First-principles data

formula	symmetry	case	experiment	theory	volume [Å³/atom]
GaAlSTeSe	No. 1	under biaxial strain of -1.5% in the (100) plane	-	DFT (r2SCAN)	26.2
C12H32N2S9	C2	-	-	HSE06+D3(BJ)	11.5
Ta2TiSi2C5	No. 156	external pressure of 5 GPa	-	OFR2	12.1
Co5Ni7	Cmmm	-	-	MACE-MPA-0 (machine-learned potential)	11.0
CsSnI2Br perovskite	P4/mmm	-	-	DFT (PBEsol)	43.7
CrPt4	No. 2	under biaxial strain of -2.4% in the (100) plane	-	MACE-MPA-0 (machine-learned potential)	14.8
UNi2B2C	No. 139	uniaxial strain ∥ [110]: +2.25%	-	DFT (PBEsol)	10.5
Ba3Ag3AuIn2	Cm	-0.5% biaxial strain in the (100) plane	-	PET-OMat-S (machine-learned potential)	31.0
Au4Ag2Cd3	No. 12	under biaxial strain of -2.4% in the (010) plane	-	r²SCAN+D3(BJ)	18.0
Bi8TeSe3S2	No. 6	-	-	r²SCAN+D3(BJ)	30.6
zircon lutetium orthovanadate	-	under biaxial strain of -1.5% in the (001) plane	unstrained LuVO4 (I41/amd): volume 12.80 Å³/atom (298 K, diffraction)	DFT (PBEsol)	12.4
PbSc2ZrO6	No. 155	-	-	SevenNet-0 (machine-learned potential)	13.2
MoAlGe	No. 107	-	-	SCAN	14.9
Cu2MnAlO4	No. 164	-	-	DFT (r2SCAN)	10.6
PtSn4S8Se2	No. 156	-	-	r²SCAN+rVV10	22.8
Pt2NiZn	Pmmm	no spin	-	r²SCAN-L	13.9